Simulation summary

Crystal; Symmetry; System; Theory; Calculated band gap [eV]; observed
ilmenite-type LiTaO3; R-3; -; HSE06@PBE; 6.23; LiTaO3 (R3c): band gap = 4.53 eV (powder, diffuse reflectance)
Ti2Te3S; -; sheet; hybrid DFT (HSE06); 0.19; -
WMoTe4; Pmmn; sheet, 4 layers; rVV10; 0.84; -
Ga2InAsSb2; I-4m2; (100) surface, 11.0 Å film; DFT-PBEsol; 0.00; -
Cu2GaBSe4; No. 82; -; DFT-PBEsol; 1.04; -
chalcopyrite copper indium diselenide; -; (110) surface plane, film thickness 4.2 Å; DFT-PBE; 1.23; bulk CuInSe2 (chalcopyrite, I-42d): band gap = 1.04 eV (300 K)
KNaBi8O12I2; No. 71; -; RPBE; 2.02; -
CsKPtC2; P3m1; -; DFT (r2SCAN); 1.29; -